Computed values

WC run on ScCu₄Al intermetallic (F4̄3m) finished: Poisson's ratio (Hill) = 0.287, polycrystalline longitudinal elastic wave velocity vl = 5.946 km/s, S-wave velocity of the polycrystalline material = 3.250 km/s, Debye temperature (elastic) = 453.2 K
DFT (PBEsol) run on magnesium lanthanum rhodium silicide MgLaRhSi₂ (I4̄m2) finished: Poisson's ratio (Hill) = 0.265, polycrystalline longitudinal elastic wave velocity vl = 5.795 km/s, S-wave velocity of the polycrystalline material = 3.279 km/s, Debye temperature (elastic) = 411.5 K
HISS run on NaIr₂ intermetallic (Fd3̄m) finished: Poisson's ratio (Hill) = 0.345
DFT (PBEsol) run on FeWF6 (Fm-3m) finished: Poisson's ratio (Hill) = 0.375, polycrystalline longitudinal elastic wave velocity vl = 5.125 km/s, S-wave velocity of the polycrystalline material = 2.292 km/s, Debye temperature (elastic) = 307.2 K
DFT (PBEsol) run on cesium rubidium iridium oxide Cs₂RbIrO₆ (Fm3̄m) finished: Poisson's ratio (Hill) = 0.328, polycrystalline longitudinal elastic wave velocity vl = 3.219 km/s, S-wave velocity of the polycrystalline material = 1.628 km/s, Debye temperature (elastic) = 203.8 K
HSE06 hybrid DFT run on ZrNiCu4 (F-43m) finished: Poisson's ratio (Hill) = 0.363, polycrystalline longitudinal elastic wave velocity vl = 4.934 km/s, S-wave velocity of the polycrystalline material = 2.288 km/s, Debye temperature (elastic) = 324.5 K
DFT (PBEsol) run on vanadium tungsten silicide V₆WSi (Pm3̄) finished: Poisson's ratio (Hill) = 0.321, polycrystalline longitudinal elastic wave velocity vl = 6.356 km/s, S-wave velocity of the polycrystalline material = 3.261 km/s, Debye temperature (elastic) = 460.0 K
DFT (PBEsol) run on NiRh₂ intermetallic (Immm) finished: Poisson's ratio (Hill) = 0.293, polycrystalline longitudinal elastic wave velocity vl = 6.208 km/s, S-wave velocity of the polycrystalline material = 3.362 km/s, Debye temperature (elastic) = 480.7 K
DFT (PBEsol) run on Ba₂PtZn intermetallic (Amm2) finished: Poisson's ratio (Hill) = 0.285, polycrystalline longitudinal elastic wave velocity vl = 2.367 km/s, S-wave velocity of the polycrystalline material = 1.299 km/s, Debye temperature (elastic) = 137.1 K
DFT (PBEsol) run on aluminum orthovanadate (F4̄3m) finished: Poisson's ratio (Hill) = 0.392, polycrystalline longitudinal elastic wave velocity vl = 8.341 km/s, S-wave velocity of the polycrystalline material = 3.510 km/s, Debye temperature (elastic) = 428.0 K
DFT (PBEsol) run on TaW₂Ru intermetallic (F4̄3m) finished: Poisson's ratio (Hill) = 0.317, polycrystalline longitudinal elastic wave velocity vl = 5.161 km/s, S-wave velocity of the polycrystalline material = 2.671 km/s, Debye temperature (elastic) = 356.4 K
DFT (PBEsol) run on A15 Mo₃Ge finished: Poisson's ratio (Hill) = 0.286, polycrystalline longitudinal elastic wave velocity vl = 6.529 km/s, S-wave velocity of the polycrystalline material = 3.575 km/s, Debye temperature (elastic) = 483.4 K; vs measured: Debye temperature = 510 K (polycrystal, calorimetric, low-temperature specific heat)
DFT (PBEsol) run on HfTi₃CN₃ (Pm3̄m) finished: Poisson's ratio (Hill) = 0.213, polycrystalline longitudinal elastic wave velocity vl = 8.502 km/s, S-wave velocity of the polycrystalline material = 5.133 km/s, Debye temperature (elastic) = 783.2 K
DFT (PBEsol) run on MoV2 (Fd-3m) finished: Poisson's ratio (Hill) = 0.343, polycrystalline longitudinal elastic wave velocity vl = 6.546 km/s, S-wave velocity of the polycrystalline material = 3.197 km/s, Debye temperature (elastic) = 445.0 K
DFT (PBEsol) run on sodium gold titanium sulfide NaAu₃TiS₄ (P4̄3m) finished: Poisson's ratio (Hill) = 0.351, polycrystalline longitudinal elastic wave velocity vl = 3.418 km/s, S-wave velocity of the polycrystalline material = 1.637 km/s, Debye temperature (elastic) = 193.7 K
DFT (PBEsol) run on Cd₂PtAg intermetallic (Pmmm) finished: Poisson's ratio (Hill) = 0.370, polycrystalline longitudinal elastic wave velocity vl = 3.713 km/s, S-wave velocity of the polycrystalline material = 1.684 km/s, Debye temperature (elastic) = 218.5 K